First-principles data

Compound & Space group & Theory & Atomic volume [Å³/atom] & experimental value \\
\hline
Cl1 Cs2 I5 & R$\bar{3}$m & HSE06 & 48.8 & - \\
O6 Pb2 Sb1 Y1 & C2/m & MACE-MPA-0 (machine-learned potential) & 14.8 & O6 Pb2 Sb1 Y1 (C2/c): volume = 14.33 Å³/atom (300 K, diffraction) \\